PET-OMat-S (machine-learned potential) predicts that AsH<sub>2</sub>Rb<sub>4</sub>SbSn<sub>2</sub> [Pm, No. 6] has a Voigt–Reuss–Hill shear modulus of 7.50 GPa, a polycrystalline Young's modulus (Hill) of 19.30 GPa, a maximum zone-centre phonon frequency ω<sub>max</sub> of the modelled cell of 1347 cm^-1, a ΔH<sub>mix</sub> relative to Rb<sub>2</sub>SbSnH (P21/m) and Rb<sub>2</sub>AsSnH (P21/m) of 4.513 meV per atom, a Poisson's ratio (Voigt–Reuss–Hill average) of 0.286 and an isotropic aggregate V<sub>P</sub> of 2.593 km s⁻¹.
HSE06 predicts that Hf2Rh2Au [P4/mbm] (remark: doubtful) has a near-Fermi-level density of states (DOS, window half-width ≈ 0.2 eV) of 0.600 states/eV per atom.
HSEsol predicts that B20 RuSi has a calculated largest energy gap near the Fermi level of 0.746 eV and a calculated ε(lowest unoccupied) − ε(highest occupied) of 0.746 eV. In the lab, RuSi (P213) shows a band gap of 0.31 eV (activated resistivity).
PBEsol+U gives the (1 0 0) CuO<sub>3</sub>Y surface [Pnma, No. 62] (6.2 Å film) an ionization potential of 5.89 eV.